Calculated properties

DFT (r2SCAN) gives CoGa2Al in Cmcm a bulk modulus B$_{0}$ of 119 GPa.
DFT (r2SCAN) predicts that Al1 Cu1 Pd4 in C2/m, monoclinic has a bulk modulus B$_{0}$ of 174 GPa.
DFT (r2SCAN) gives Bi2 Cr1 Ti4 in I4/mcm, tetragonal a bulk modulus B$_{0}$ of 72 GPa.
DFT (r2SCAN) predicts that As1 Bi1 Hg1 in P3m1, trigonal has a bulk modulus B$_{0}$ of 19 GPa.
r2SCAN+rVV10 predicts that Ag2 O4 Si1 Zn1 in Pc, monoclinic has a bulk modulus B$_{0}$ of 115 GPa.
r2SCAN+U predicts that Fe1 Mg1 Na1 O12 S3 in R3c, rhombohedral has a bulk modulus B$_{0}$ of 84 GPa.
DFT (LDA) predicts that ZrTa3C4 in I4/mmm has a bulk modulus B$_{0}$ of 331 GPa.
DFT (r2SCAN) gives Ga1 Pt1 Zr6 in P4/mmm, tetragonal a bulk modulus B$_{0}$ of 115 GPa.
r2SCAN+rVV10 gives Ba1 O3 Sc1 in Pm$\bar{3}$m, cubic a bulk modulus B$_{0}$ of 131 GPa.
r2SCAN+rVV10 predicts that BeGeP2 in I-42d has a bulk modulus B$_{0}$ of 93 GPa.
r2SCAN+rVV10 predicts that Ti2V4O9 in P-3c1 has a bulk modulus B$_{0}$ of 224 GPa.
r2SCAN+rVV10 gives Ca1 Cl3 Tl1 in Pnma, orthorhombic a bulk modulus B$_{0}$ of 30 GPa.
DFT-PBEsol gives Hf2 Pd1 Sb3 in P$\bar{4}$m2, tetragonal a bulk modulus B$_{0}$ of 115 GPa.
DFT (r2SCAN) predicts that O48 Ru15 Y16 Zr1 in P$\bar{1}$, triclinic has a bulk modulus B$_{0}$ of 202 GPa.
DFT (r2SCAN) predicts that Ga1 Nd3 O6 in Cmc2$_{1}$, orthorhombic has a bulk modulus B$_{0}$ of 137 GPa.
r2SCAN+rVV10 gives BaSb2S4 in P21/c a bulk modulus B$_{0}$ of 33 GPa.
DFT (r2SCAN) gives Ba5Ta4O15 in P-3m1 a bulk modulus B$_{0}$ of 127 GPa.
DFT (r2SCAN) predicts that In7Ga24VN32 in P-43m has a bulk modulus B$_{0}$ of 180 GPa.
r2SCAN+rVV10 predicts that realgar (As4S4) in P21/c has a bulk modulus B$_{0}$ of 14 GPa. Experiment gives As4S4 (P21/c) a bulk modulus of 10.5 GPa (single crystal, hydrostatic single-crystal X-ray diffraction to 5.4 GPa).
DFT (r2SCAN) gives BaZn2Si2O7 in Cmcm a bulk modulus B$_{0}$ of 97 GPa.
DFT (r2SCAN) gives Er1 Pt5 Si1 in P4/mmm, tetragonal a bulk modulus B$_{0}$ of 210 GPa.
DFT (r2SCAN) predicts that GaGeO3 in P-31m has a bulk modulus B$_{0}$ of 137 GPa.
r2SCAN+rVV10 gives Ba1 Mg2 O7 Si2 in Cmcm, orthorhombic a bulk modulus B$_{0}$ of 88 GPa.
DFT (r2SCAN) predicts that Bi1 Co5 Y12 in Immm, orthorhombic has a bulk modulus B$_{0}$ of 56 GPa.